Compound	Space group	System	Method	Volume [Å³ per atom]	expt.
ZrTi3N2	Imma	-	r2SCAN+D3(BJ)	13.1	-
Cd₃HgSb₄As₄	R3m	-	GGA-PBEsol	24.4	-
In₂Ga₂TeSeS₂	Cm	-	HSE06+D3(BJ)	26.1	-
K₂LiAlH₆	Fm3̄m	+0.8% biaxial strain in the (001) plane	r2SCAN+D3(BJ)-ATM	11.6	-
LaRuNAs	P4/nmm	-	PET-OMat-S (machine-learned potential)	17.5	-
ZrPdCu₄	F4̄3m	-	AM05	13.2	-
Zr₃SeS₂	R32	-	LDA	17.7	-
β-cristobalite silicon(IV) oxide	I4̄2d	+4.5% biaxial strain in the (100) plane	r²SCAN	16.7	unstrained SiO2 (P3221): volume = 12.55 Å³/atom (diffraction)
InAl₃N₂As₂	P3m1	at 5 GPa	HSE	16.7	-
Nb₂Co	I4/mcm	-	BEEF-vdW	15.7	-
TiCo₂Ga	I4/mmm	-	GGA-PBEsol	11.9	TiCo2Ga (Fm-3m): volume = 12.47 Å³/atom (diffraction)
NbMoSi₄	C2/m	at 4.5 GPa	HSE	13.6	-